Calculated properties

With GGA-PBEsol, we obtain for KFeAlH6 (C2) a mean atomic volume of 10.2 Å³/atom.

With HSE, we obtain for SnGe3O8 (C2) a theoretical widest band gap in the vicinity of the Fermi level of 4.859 eV and a theoretical HOMO-LUMO energy gap ΔEHL of 4.859 eV.

Calculations on potassium gold bromide (K2AuBr5) (C2/m) with r²SCAN yield a mean atomic volume of 34.1 Å³/atom.

With SevenNet-0 (machine-learned potential), we obtain for Ca6Cu2PdAu3 intermetallic (Cmmm) an isotropic aggregate VS of 1.690 km/s and a Debye temperature derived from elastic moduli of 197.5 K.

With GGA-PBEsol, we obtain for the (10-10) face of Zr3IrRh2Zn3 intermetallic (P-62m) (12.6 Å film) an electronic DOS in a window of about ±0.2 eV centered on the Fermi energy of 0.701 states/eV per atom.

With HSE, we obtain for a beryllium-on-aluminum substitution (site 3 of 3) in Al6As5Sb (P-4m2) (1 in 12) a theoretical widest band gap in the vicinity of the Fermi level of 1.127 eV and a theoretical HOMO-LUMO energy gap ΔEHL of 0.000 eV.

With HSE, we obtain for a copper-on-silver substitution in potassium silver fluoride (K3Ag2F7) (Ccce) (1 in 4) (remark: doubtful: it includes the strain energy of another functional's geometry) a ΔE_sub of -3.16 eV.

Calculations on a copper-on-tin substitution in Ti2Sn intermetallic (P63/mmc) (1 in 12) with HSE (remark: doubtful) yield a ΔE_sub of 1.42 eV.

With HSE, we obtain for a neutral selenium monovacancy in ThSiSe (I4/mmm) (30-atom cell, from the pure elements) (remark: doubtful: it includes the strain energy of another functional's geometry) an energy of formation of 4.23 eV.

With LDA, we obtain for AuInSn (F-43m) a mean atomic volume of 23.5 Å³/atom.

With HSE, we obtain for bismuth tantalum oxide (Bi4Ta2O11) (P-1) a theoretical widest band gap in the vicinity of the Fermi level of 4.113 eV and a theoretical HOMO-LUMO energy gap ΔEHL of 4.113 eV.

With GGA-PBEsol, we obtain for the (110) face of tin selenide (SnSe) (I4/mmm) (6.0 Å film) a VBM depth below vacuum of 4.17 eV. Experiment gives SnSe (orthorhombic (GeS-type, Pnma)) an ionisation energy of 4.92 eV ((100) face, XPS secondary cut-off).

With r²SCAN, we obtain for Ga4AlAsSb4 (Cm) an electron effective mass m* of 0.04 mₑ.

Calculations on the (111) surface of WIr3 (Pm-3m) (8.9 Å film) with HSE (remark: doubtful: it includes the strain energy of another functional's geometry) yield a γ_surf of 2.57 J m-2.

With optB88-vdW, we obtain for a niobium-on-hafnium substitution in HfAuCu4 intermetallic (F-43m) (1 in 4) an electronic DOS in a window of about ±0.4 eV centered on the Fermi energy of 0.440 states/eV per atom.

With r²SCAN, we obtain for a platinum-on-rhodium substitution (next to 12 Ir) in Ir7Rh3 intermetallic (P-1) (1 in 9) a ΔE_sub of 0.41 eV.

With PET-OMat-S (machine-learned potential), we obtain for PdAu2Zn2 intermetallic (R-3m) a mean atomic volume of 16.0 Å³/atom.

With r²SCAN, we obtain for Se substituting for C in Nb3Al2C (P4132) (1 in 4) a ΔE_sub of 1.58 eV.

With HSE, we obtain for a neutral cobalt-on-titanium antisite defect (12-fold site) in Ti2NbCo3 intermetallic (Imma) (24-atom cell, from the pure elements) (remark: doubtful: it includes the strain energy of another functional's geometry) an energy of formation of -5.69 eV.

Calculations on Nb2RuAl3 (P63/mmc) with r²SCAN yield a compression modulus of 179 GPa.

With GGA-PBEsol, we obtain for a neutral Ba vacancy in Ba2CuO2F2 (I4/mmm) (35-atom cell) an electronic DOS in a window of about ±0.4 eV centered on the Fermi energy of 0.359 states/eV per atom.

Calculations on Sr4Cu3AgZn2 (Cm) with MACE-MPA-0 (machine-learned potential) yield a Hill-averaged shear modulus GH of 16.14 GPa, a Young's modulus E in the Hill approximation of 41.11 GPa, a highest Γ-point phonon frequency of the simulation cell of 194.0 cm^-1, an alloy formation enthalpy from the Immm parent compounds Sr2Cu2Zn and Sr2Ag2Zn of 0.081 meV/atom, a VRH Poisson's ratio of 0.273 and a longitudinal sound velocity vl (polycrystalline) of 3.217 km/s.

With r²SCAN, we obtain for Rh5CuAl4 (P4/mmm) a cell length a of 2.971 Å, a c-axis lattice parameter of 14.84 Å, a ρ_calc of 8.696 g/cm^3, a mean nearest-neighbour (NN) spacing of 2.542 Å and a minimum interatomic distance of 2.507 Å.

Calculations on Cl substituting for S in Fe2SSe (P4mm) (1 in 8) with PBEsol+DMFT yield a largest lasting magnetic moment of any d shell in the paramagnetic regime of 0.494 Bohr magnetons and a maximum instantaneous local moment of a d shell of 1.913 Bohr magnetons.

Calculations on Pd5AuAl6 intermetallic (P2/m) with LDA yield an electronic DOS in a window of about ±0.4 eV centered on the Fermi energy of 0.273 states/eV per atom.

Calculations on Co substituting for Zr in Zr3O (R-3c) (1 in 24) with HSE (remark: doubtful: it includes the strain energy of another functional's geometry) yield a ΔE_sub of 1.74 eV.

Calculations on niobium molybdenum arsenide (NbMoAs4) (P2/m) with revTPSS yield an electronic DOS in a window of about ±0.4 eV centered on the Fermi energy of 0.367 states/eV per atom.

Calculations on a 2D sheet of Bi2S2Se (R-3m) (1 layer) with HSE06+D3 yield a theoretical lowest direct bandgap of 2.172 eV.

With GGA-PBEsol, we obtain for Pd2CuSn4 intermetallic (R-3m) a compression modulus of 96 GPa.

Calculations on Ti2MoAl5 intermetallic (P4/mmm) with HSE yield an electronic DOS in a window of about ±0.4 eV centered on the Fermi energy of 0.392 states/eV per atom.

With HSE, we obtain for Rb2BaCd2SeS3 (Cm) a mean atomic volume of 32.7 Å³/atom.

With GGA-PBEsol, we obtain for a tin-on-aluminum substitution (site 1 of 2) in aluminum tantalum niobium oxide (Al2TaNbO8) (Cm) (1 in 8) (remark: doubtful) a total spin moment per cell of 0.331 Bohr magnetons and a highest spin moment of any atom of 0.044 Bohr magnetons.